SrSnBr4 [P4/nmm] by LDA -> calculated bandgap 2.27 eV
stishovite (SiO2) [P42/mnm], +6.75% shear strain between [001] and [110] by PBE -> calculated bandgap 4.93 eV; vs experimental value: unstrained SiO2 (P42/mnm): optical gap 8.75 eV (single crystal, 290 K, optical absorption threshold)
Mo2 Se1 Te7 W2 [P3m1] by HSE06@PBE -> calculated bandgap 0.93 eV
C2 Ni6 Sc1 Te2 [Pm] by LDA -> calculated bandgap 0.00 eV
Mo3 Te8 W1 [Pm], biaxial ε_∥ = +1.5%, (001) plane by PBE+D3(BJ) -> calculated bandgap 0.00 eV
CH [P-3m1], +3% shear, axes [11-20] and [1-100] by HSE06@PBE -> calculated bandgap 4.72 eV
BFN (Ba2FeNbO6) [P4/mmm] by HSE03 (remark: not the ground state) -> calculated bandgap 0.00 eV
S1 Se1 W1 [P-6m2] by r2SCAN+rVV10 -> calculated bandgap 0.67 eV; vs experimental value: S1 Se1 W1 (P3m1): optical gap 1.89 eV (film, 1 layer, 4 K, reflectance contrast and photoluminescence)
Pt2 Sb2 Sn1 Te6 [R3m] by r2SCAN+rVV10 -> calculated bandgap 0.00 eV
tungsten disulphide (WS2), 2D slab, ε_biax = +0.75% in plane by HSE06 (remark: doubtful: the step to a band edge, which was taken from another method's bands, may not hold here) -> calculated bandgap 2.19 eV
Re1 S1 Te1 [P-3m1], keeping the WSTe lattice by LDA -> calculated bandgap 0.00 eV
MgCuBi [F-43m], on the lattice of MgCuSn by PW91 -> calculated bandgap 0.00 eV